Simulation summary

- tetragonal La4310, +1.5% uniaxial deformation along [001]: revPBE net magnetic moment μ 0.0 μB per atom
- TaCrTe₄ (P2/m, No. 10), -1% uniaxial deformation along [010]: DFT-LDA net magnetic moment μ 0.4 μB per atom
- Cu2CdZnO4 (Pm): AM05 net magnetic moment μ 0.0 μB per atom
- Rb3MnF7 (P4/mbm): PBE+U net magnetic moment μ 0.3 μB per atom
- NbRuSr₂O₆ (P4/mmm, No. 123), (001) in-plane biaxial strain of +1%: DFT (PBE) net magnetic moment μ 0.1 μB per atom
- Al₃TiO₆ (R3, No. 146), (0001) in-plane biaxial strain of +2.25%: DFT-LDA net magnetic moment μ 0.1 μB per atom
- Ni₃PdCo₃Fe (P4̄m2, No. 115), under uniaxial strain of +2.4% in the [001] direction, other dimensions fixed: DFT (PBEsol) net magnetic moment μ 1.2 μB per atom
- Mn₂AsPS₆, 2D form: DFT (PBEsol) net magnetic moment μ 0.4 μB per atom
- Sn₂Rh₄GdGe₄ (I4̄2m, No. 121): PBE+U net magnetic moment μ 0.0 μB per atom
- V₅La₃SiO₁₄ (P1, No. 1): r2SCAN meta-GGA net magnetic moment μ 0.4 μB per atom
- Ni₅PtFeMn (Immm, No. 71), under uniaxial strain of +2% in the [001] direction, other dimensions fixed: DFT (PBEsol) net magnetic moment μ 1.2 μB per atom
- WMnF₆ (R3̄, No. 148), (0001) in-plane biaxial strain of +0.8%: PW91 net magnetic moment μ 0.4 μB per atom
- Mn2P2O7 (P21/c), +1.6% biaxial strain in the (001) plane, other dimensions held: DFT-LDA (remark: not the ground state) net magnetic moment μ 0.9 μB per atom
- CrBa₃O₄F (I4/mcm, No. 140): PBE+U net magnetic moment μ 0.0 μB per atom
- V3CrO6 (C2): r2SCAN meta-GGA net magnetic moment μ 0.0 μB per atom
- CrTiN₂ (P4/mmm, No. 123), with the lattice vectors of TiMoN₂: revTPSS net magnetic moment μ 0.6 μB per atom
- MnTiO₄ (Cmmm, No. 65): LAK net magnetic moment μ 0.5 μB per atom
- CeCu2Ge2 (I4/mmm): DFT-LDA net magnetic moment μ 0.1 μB per atom
- NiRhFe₂ (P4/mmm, No. 123), -0.75% uniaxial deformation along [001]: DFT (PBE) net magnetic moment μ 1.9 μB per atom
- MnCoFe₂B₄ (Pm, No. 6): DFT (PBEsol) net magnetic moment μ 0.5 μB per atom
- spinel Rh₂MnO₄: DFT (PBEsol) net magnetic moment μ 0.0 μB per atom
- ZrV2SSe5 (P3m1): r2SCAN meta-GGA net magnetic moment μ 0.2 μB per atom
- CoCrBe₂ (Fm3̄m, No. 225): r2SCAN+rVV10 net magnetic moment μ 0.9 μB per atom
- V₃SSe₂Te₃, 2D form, with the lattice vectors of Pt₃SSe₂Te₃: DFT (PBEsol) net magnetic moment μ 0.4 μB per atom
- cuprous chromite (CuCrO₂) (C2/m, No. 12), (001) in-plane biaxial strain of -1%: DFT (PBEsol) net magnetic moment μ 0.0 μB per atom
- Ni₂MnCl₆, 2D form: DFT (PBEsol) net magnetic moment μ 1.0 μB per atom
- Ni₉LaMg₂ (R3̄m, No. 166), (0001) in-plane biaxial strain of -1%: DFT (PBEsol) (remark: doubtful) net magnetic moment μ 0.1 μB per atom
- Cs2K2Co3O5 (P-1): PBE+U net magnetic moment μ 0.0 μB per atom
- MnNF (Pmn2₁, No. 31): DFT (PBEsol) net magnetic moment μ 0.7 μB per atom
- MnS (R-3m), -2.4% biaxial strain in the (0001) plane: DFT (PBEsol) net magnetic moment μ 0.0 μB per atom
- iron palladium (FePd) (R3̄m, No. 166): DFT (PBE) net magnetic moment μ 1.6 μB per atom; vs experiment: Fe0.5Pd0.5 (alloy, Fm-3m): saturation moment per atom 1.586 μB
- grattarolaite (Fe₃PO₇), (0001) in-plane biaxial strain of -1.2%: mBJ (remark: not the ground state) net magnetic moment μ 1.4 μB per atom